Within HSE06, Cs2PtI6 [Fm-3m] is found to have a calculated minimum direct band gap of 1.376 eV. Experiment gives it an optical gap of 1.3 eV (powder, UV-vis-NIR with integrating sphere).
Within PBEsol, wurtzite SiGe is found to have a calculated minimum direct band gap of 0.410 eV.
GaBPSb [P3m1] (+3% biaxial strain in the (0001) plane) was studied in B3PW91, where its calculated minimum direct band gap equals 1.522 eV.
Within HSE06@PBE, MgZn3O4 [P-43m] is found to have a calculated minimum direct band gap of 3.099 eV. In the lab, Mg0.25Zn0.75O (alloy, wurtzite, P63mc) shows a band gap of 3.8 eV (film, 300 K, optical absorption).
GaAlN2 [R-3m] (ε_biax = +2% in the (11-20) plane) was studied in PBEsol, where its calculated minimum direct band gap equals 2.371 eV.
Within PBE0, marcasite-type OsP2 [Pnnm] is found to have a calculated minimum direct band gap of 2.520 eV.
Within GLLB-SC, ilmenite-type MgGeO3 [R-3] is found to have a calculated minimum direct band gap of 6.793 eV. Experiment gives MgGeO3 (Pbca) an optical gap of 5.68 eV (polycrystal, 295 K, diffuse reflectance).
Within HSE06@PBE, cubic KTaO3 is found to have a calculated minimum direct band gap of 4.525 eV. In the lab, KTaO3 (Pm-3m) shows a smallest direct gap of 4.35 eV (single crystal, spectroscopic ellipsometry).
InGaAlAs3 [Imm2] (lattice parameters set to InGaAlP3 values) was studied in WC, where its calculated minimum direct band gap equals 1.118 eV.
Within r²SCAN, AlBP2 [P3m1] is found to have a calculated minimum direct band gap of 1.565 eV.
antifluorite Na2Se (ε_biax = +2% in the (110) plane, all other strains zero) was studied in HSE06@PBE, where its calculated minimum direct band gap equals 2.775 eV.
Within LAK, GaCuS2 [P3m1] is found to have a calculated minimum direct band gap of 1.076 eV. Experimentally, GaCuS2 (I-42d) has a band gap of 2.5 eV (10 K, free-exciton photoluminescence).
Within SCAN, BeCdSSe [P3m1] (ε_biax = -3.6% in the (0001) plane) is found to have a calculated minimum direct band gap of 0.927 eV.
HfPtSi [F-43m] (lattice parameters set to HfNiSi values) was studied in r²SCAN, where its calculated minimum direct band gap equals 2.638 eV.
Within PBEsol, ScInN2 [R-3m] is found to have a calculated minimum direct band gap of 2.593 eV.
cubic antiperovskite Na3OCl (ε_biax = +1.5% in the (001) plane, all other strains zero) was studied in optB86b-vdW, where its calculated minimum direct band gap equals 2.054 eV.
CsBr2F [P4/mmm] (ε_biax = +3% in the (001) plane, all other strains zero) was studied in AM05, where its calculated minimum direct band gap equals 1.697 eV.
rutile MgF2 was studied in GW (G₀W₀@PBE), where its calculated minimum direct band gap equals 11.38 eV. When it is measured, the optical gap is 11.8 eV (single crystal, approximate one-photon absorption edge).
4H diamond (C) was studied in HSE06, where its calculated minimum direct band gap equals 6.832 eV. As measured, C (diamond, Fd-3m) has a smallest direct gap of 7.3 eV (Γ25'v to Γ15c).
Within HSE06, HfSiC2 [R3m] (ε_biax = +2.4% in the (0001) plane) is found to have a calculated minimum direct band gap of 2.237 eV.
Within r2SCAN0, MgTiSe3 [R-3] is found to have a calculated minimum direct band gap of 2.315 eV.
Within GW (G₀W₀@PBE), B1 SrTe is found to have a calculated minimum direct band gap of 3.669 eV. Experimentally, it has a smallest direct gap of 3.6 eV (optical spectroscopy).
Within PBEsol, cubic VFeSb (pressure: 8 GPa) is found to have a calculated minimum direct band gap of 1.052 eV.
Within GW (G₀W₀@PBE), antifluorite Na2S [Fm-3m] (at 8 GPa) is found to have a calculated minimum direct band gap of 5.025 eV.